PBEsol gives the neutral O vacancy (V(O)) (site 1 of 4) in MgZn₂O₃ (R3) (24-atom supercell) a computed widest gap near the Fermi level of 1.574 eV and a computed gap between filled and empty levels of 1.574 eV. Experiment gives MgZn2O3 (alloy, P63mc) a band gap of 3.99 eV (film, optical transmission).